First-principles data

According to Boltzmann equation in PET-MAD, on a structure that the potential relaxed and DFT didn't, LiGaAl2GeAs4 (space group R3m) (temperature: 300) has a mean lattice thermal conductivity at 300 K by the Boltzmann equation in a learned potential of 13.75 W/(m K), a lattice thermal conductivity in its best direction at 300 K by the Boltzmann equation in a learned potential of 18.88 W/(m K), a lattice thermal conductivity in its worst direction at 300 K by the Boltzmann equation in a learned potential of 3.47 W/(m K), a ratio of the best direction's lattice thermal conductivity to the worst's at 300 K by the Boltzmann equation in a learned potential of 5.44, a mean lattice thermal conductivity with one isotope of each element at 300 K by the Boltzmann equation in a learned potential of 14.08 W/(m K) and a mean width of the phonons, as a share of their frequency, at 300 K by the Boltzmann equation in a learned potential of 0.84 %.
At the HSE06 hybrid DFT level, chromium difluoride (space group P4₂/mnm, #136) shows a formation energy of -2.77 eV/atom. When CrF2 (P21/c) is measured, the formation enthalpy is -181 kcal/mol (single crystal, 298 K).
According to GGA-PBEsol, the (011̄8) surface of Pt₃Ga₂ (space group R3̄, #148) has a surface energy of 1.42 J/m2.
According to GGA-PBEsol, the (103) surface of CaAu₂Ga₈ (space group I4/mmm, #139) has a work function of 3.99 eV.
At the r2SCAN meta-GGA level, Ga₂Ge₂Se (space group I4₁/amd, #141) shows a volume of 23.7 Å³/atom.
According to r²SCAN+rVV10, ordered W₀.₅Mo₀.₅SeS (space group P6̄m2, #187) has a calculated least direct gap of 1.17 eV. In experiments on W0.5Mo0.5SeS (alloy, P63/mmc), the optical gap is 1.74 eV (nanostructure, UV-Vis absorbance).
At the r²SCAN+rVV10 level, Ta₁₀Sb₅As₂Te (space group Pm, #6) shows a shear modulus of 68 GPa and a Young's modulus of 171 GPa.
At the G0W0@r²SCAN, with spin-orbit coupling where it matters, averaged at 300 K, over all directions level, SrIn₂AsP (space group P3̄m1, #164) shows a mean hole mass by G0W0 of 0.17 mₑ.
At the r2SCAN meta-GGA level, the (132) surface of Cd₂InAsS₂ (space group Pmn2₁, #31) shows a surface energy of 0.49 J/m2.
At the Ziman's formula (on r²SCAN's electron-phonon coupling, with PBEsol's spin-orbit correction) level, RaBa₄Nb₂O₉ (space group I4mm, #107) (spin-orbit: if heavy) shows a rise of the phonon-limited resistivity with temperature at 300 K in r2SCAN, with any correction for spin-orbit coupling of 0.450 % per K.
At the optB86b-vdW level, Ba₄InO (space group Cmcm, #63) (remark: the magnetic order is undecided) shows a largest atomic moment of 0.05 μB, a magnetisation of 0.06 T and a size of the spin polarisation at Fermi level of 37 %.
At the r2SCAN meta-GGA level, the (101̄7) surface of Hf₃SiC₄ (space group R3m, #160) shows a surface energy of 1.60 J/m2.